Computed values

Q: What does GFN1-xTB (tight binding) give for 2H-niobium(IV) sulfide (space group P63/mmc, no. 194) (+2.4% (0001) biaxial strain) (remark: doubtful: it relaxed to a cell whose proportions differ from the given one's by over 8%; without LO-TO splitting)?
A: The top zone-centre optical mode is 324 cm-1.
In the lab, unstrained NbS2 (3-layer polytype, R3m) shows a highest zone-centre phonon of 450 cm⁻¹ (Raman spectroscopy).

Q: What does PBEsol give for Y2ZrAs3 (space group I4/mmm) (remark: without LO-TO splitting)?
A: The top zone-centre optical mode is 231 cm-1.